Simulation summary

At the r2SCAN level, Co3Fe3O8 [Cm] shows an enthalpy of formation of -1.5 eV per atom. According to r2SCAN+rVV10, KCrO2 [P6_3/mmc] has a cell volume per atom of 12 A^3/atom. In experiments on KCrO2 (R-3m), the volume is 11.97 Å³/atom (diffraction). According to r2SCAN, double perovskite LiLa2IrO6 has a theoretical density of 7.72 g/cm^3, an E_compound − E_competing phases of -39 meV/atom and a cohesive energy of 5.94 eV per atom. At the r2SCAN level, MnGeF8 [Imm2] (element: Li) shows an average binding energy of interstitial Li of 5.39 eV per atom, a V_avg for Li intercalation of 5.39 V, a volume expansion upon Li insertion of 14.1 %, a lithium atoms accommodated per host formula unit of 1 and a ΔE vs. competing phases (Li-filled host) of 39 meV/atom. At the r2SCAN+rVV10 level, Cs4Au2O [I4/mmm] shows a cell volume per atom of 41 A^3/atom. According to r2SCAN+U+rVV10, Rb2CrGeCl6 [I4/mmm] has an enthalpy of formation of -1.6 eV per atom. According to r2SCAN, La2AuN2Br [Cmmm] has a net magnetic moment μ of 0.0 Bohr magnetons per atom. At the r2SCAN+U level, Ra2PbCoO6 [I4/mmm] shows a max. atomic moment of 2.46 μB, a μ_0M of 0.00 T, a magnitude of the spin polarization at the Fermi level of 0.0 % and an energy gain of the FM state over the most stable alternative spin configuration of -11 meV per magnetic atom. According to r2SCAN, Rb3RhO3 [Cmcm] has a theoretical density of 4.38 g/cm^3, an E_compound − E_competing phases of 0 meV/atom and a cohesive energy of 3.54 eV per atom. According to GW (G₀W₀@r2SCAN), MgTiIrGa [F-43m] (start: r²SCAN) has a calculated energy gap of 1.5 eV. According to PBE, Rb2LiGdCl6 [Fm-3m] has a max. atomic moment of 6.88 μB, a μ_0M of 0.28 T and an energy gain of the FM state over the most stable alternative spin configuration of 0.0 meV per magnetic atom. According to evGW0 from PBE, ordered K0.4Na0.6CdOF [P4mm] has a lowest direct quasiparticle bandgap at the evGW₀ level of 2.43 eV. According to r2SCAN+rVV10, Mg(HF)2(BF4)2 [P2_1/c] has an energy of exfoliation of 15.0 meV/Å^2, an ionisation energy of a free-standing layer of 10.64 eV, a net magnetic moment per unit area of a freestanding monolayer of 0 μB per nm², a calculated difference between the minimum direct gap and the fundamental band gap of the freestanding monolayer of 0.00 eV and a calculated band gap shift of the free-standing single layer relative to the bulk of 0.11 eV. At the r2SCANh level, RaAlSiH [P6_3mc] shows a net magnetic moment μ of 0.0 Bohr magnetons per atom. According to r2SCAN, MgBe2O3 [Cmc2_1] has a cell volume per atom of 8 A^3/atom. At the r2SCAN level, IrBe [Pm-3m] shows a net magnetic moment μ of 0.0 Bohr magnetons per atom. According to r2SCAN+U, RbFeF3 [P4/mmm] has a net magnetic moment μ of 0.0 Bohr magnetons per atom. As measured, RbFeF3 (phase not stated) has a saturation moment per atom of 0.103 μB (1.46 K, weak spontaneous moment). According to r2SCAN+rVV10, Cs3Ag3F13 [P-1] has a theoretical density of 4.71 g/cm^3, an E_compound − E_competing phases of 22 meV/atom and a cohesive energy of 3.08 eV per atom. According to r2SCAN, monoclinic LuOF has a net magnetic moment μ of 0.0 Bohr magnetons per atom. According to PBE, ferruccite (NaBF4) has a bulk modulus B of 21 GPa. At the HSE06 level, B1 YN shows a calculated energy gap of 1.1 eV. As measured, it has a band gap of 1.5 eV. At the HSE06 level, KReO4 [I4_1/a] shows a calculated minimum direct band gap of 5.87 eV and a theoretical density of 4.50 g/cm^3. In the lab, it shows a density of 4.68 g/cm³ (tetragonal). At the r2SCAN level, RbTaO3 [P4mm] shows a cell volume per atom of 16 A^3/atom. As measured, RbTaO3 (C2/m) has a volume of 16.53 Å³/atom (diffraction). At the r2SCAN level, Li2Pd3O7 [P-3c1] shows a partial charge on oxygen from Bader analysis of -0.89 e. At the PBE level, LaUIr2Si6 [P4mm] shows a theoretical density of 8.75 g/cm^3, an E_compound − E_competing phases of 23 meV/atom, a cohesive energy of 5.95 eV per atom and a density of states at the Fermi energy of 0.72 per eV per atom. At the HSE06 level, Sr2SmAlO5 [Fmmm] (remark: 4f moments left out) shows a net magnetic moment μ of 0.0 Bohr magnetons per atom. According to PBE, EuPt2In [P6_3/mmc] has an enthalpy of formation of -0.8 eV per atom. At the r2SCAN level, MgWMoO7 [R3m] shows a net magnetic moment μ of 0.0 Bohr magnetons per atom. At the r2SCAN level, Rb3YF6 [Fm-3m] shows a cell volume per atom of 22 A^3/atom. Experiment gives Rb3YF6 (I4/mmm) a volume of 20.16 Å³/atom (diffraction). At the PBEsol+U+V level, Co3CrI8 [Cc] (element: Cr) shows an average U value from linear response theory of 6.04 eV, a mean extended Hubbard parameter V for metal–ligand pairs (linear response) of 0.12 eV and a d-state share of the valence band edge calculated with PBEsol+U+V of 18 %. At the r2SCAN level, Li3Pd4Sn11 [Amm2] shows a net magnetic moment μ of 0.0 Bohr magnetons per atom. At the phonons at Γ and the response to a field (r2SCAN+rVV10) level, Tl2HgSnSe4 [I-42m] (temperature: 300, carriers: holes, doping: 19) shows a static dielectric constant used in AMSET of 26.7 and a ħω_po of 12 meV.